Simulation summary

Q: What does DFT-LDA give for rhombohedral Ti$_{5}$Si [R32, no. 155]?
A: The bulk modulus is 138 GPa.

Q: What does r²SCAN give for hexagonal bismuth phosphate [P3$_{1}$21, no. 152]?
A: The bulk modulus is 64 GPa.
Experiment gives BiPO4 (P21/c) a bulk modulus of 117 GPa (high-pressure powder X-ray diffraction).

Q: What does HSE give for orthorhombic SrAg$_{2}$SnS$_{4}$ [I222, no. 23]?
A: The volume is 24.3 Å³/atom.

Q: What does HSEsol give for Ba2SnTe3 [C2/c]?
A: The net magnetic moment is 0.00 μB/atom.

Task: estimate the the study of adsorption in HSE06+D4 (starting from r2SCAN's structures) result for the (0001) facet of alpha-hafnium.
Answer: adsorption energy of O by HSE06+D4 -3.62 eV, adsorption energy of S by HSE06+D4 -3.73 eV and adsorption energy of O less that of S by HSE06+D4 0.113 eV

Task: estimate the HSE result for NaYI4 [P2/c].
Answer: calculated least direct gap 3.99 eV

Task: estimate the r²SCAN result for the (112) facet of orthorhombic ZrPdAl$_{2}$ [Cmcm, no. 63].
Answer: work function 4.39 eV

Task: estimate the r²SCAN result for the (131) facet of orthorhombic Ti$_{5}$Al$_{2}$Sn [Fmmm, no. 69].
Answer: surface energy 1.81 J/m2

Q: What does HSE give for orthorhombic KDyZnO$_{3}$ [Cmcm, no. 63] (remark: 4f moments left out)?
A: The net magnetic moment is 0.00 μB/atom.

Q: What does learned potential, on a structure that it relaxed and DFT didn't give for the (110) surface of GdCu3Al2 [Cmmm] (slab: large)?
A: The adsorption energy of OH by a learned potential, on a structure that it relaxed and DFT didn't is -1.99 eV.

Q: What does r²SCAN give for tetragonal Au$_{7}$CdAl$_{2}$ [I4/mmm, no. 139]?
A: The volume is 18.2 Å³/atom.

Task: estimate the r²SCAN result for Hf2Fe3Co [P63/mmc].
Answer: net magnetic moment 1.21 μB/atom

Task: estimate the DD-RSH-CAM with spin-orbit coupling result for orthorhombic thallium tetrafluoroborate [Pnma, no. 62].
Answer: calculated excess of the least direct gap over the band gap by DD-RSH-CAM 0.03 eV

Q: What does r2SCAN+rVV10 give for rhombohedral RbYSe$_{2}$ [R$\bar{3}$m, no. 166]?
A: The calculated least direct gap is 3.07 eV.

Task: estimate the r2SCAN+rVV10 result for orthorhombic La$_{3}$As$_{2}$Se [Immm, no. 71].
Answer: bulk modulus 74 GPa

Task: estimate the r²SCAN result for hexagonal Ce$_{2}$Co$_{12}$Si$_{7}$ [P$\bar{6}$, no. 174].
Answer: largest atomic moment 1.23 μB, magnetisation 0.22 T, size of the spin polarisation at Fermi level 37 % and lead of parallel spins over the best other order 11 meV per magnetic atom

Q: What does r²SCAN give for Ta3NbC4 [Pm-3m]?
A: The bulk modulus is 334 GPa.

Q: What does r2SCAN+rVV10 give for CsBF4 [Pnma]?
A: The formation energy is -3.29 eV/atom.
As measured, CsBF4 (Pnma) has a formation enthalpy of -1887.8 kJ/mol (298 K).

Task: estimate the r²SCAN result for Y2Te4O11 [C2/c].
Answer: shear modulus 41 GPa and Young's modulus 101 GPa

Task: estimate the r²SCAN result for MnIr3 [P63/mmc].
Answer: spin polarisation of the current, negative for the minority spin 0.00 %, lowest plasma frequency of any direction 2.74 eV, highest plasma frequency of any direction 3.75 eV, resistivity times mean free path 13.2 10⁻¹⁶ Ω m², resistivity times mean free path, along the best axis 9.0 10⁻¹⁶ Ω m² and resistivity times mean free path, along the worst axis 17.1 10⁻¹⁶ Ω m²

Task: estimate the r2SCAN+rVV10 result for pyrochlore Ca$_{2}$Ir$_{2}$O$_{7}$.
Answer: volume 11.9 Å³/atom

Q: What does r2SCAN+rVV10 give for orthorhombic Li$_{2}$CdSnS$_{4}$ [Pmn2$_{1}$, no. 31]?
A: The volume is 22.4 Å³/atom.
As measured, Li2CdSnS4 (Pmn21) has a volume of 22.48 Å³/atom (296 K, diffraction).

Task: estimate the r²SCAN result for the (001) facet of tetragonal RaMn$_{2}$P$_{2}$ [I4/mmm, no. 139] (nonmagnetic calculation).
Answer: ionization energy 1.13 eV

Task: estimate the r²SCAN result for the (110) facet of cubic MgTiAu$_{2}$ [Fm$\bar{3}$m, no. 225] (remark: on (110), C next to Ti, H to Mg and Ti).
Answer: energy of CH4's fragments side by side in r2SCAN -0.05 eV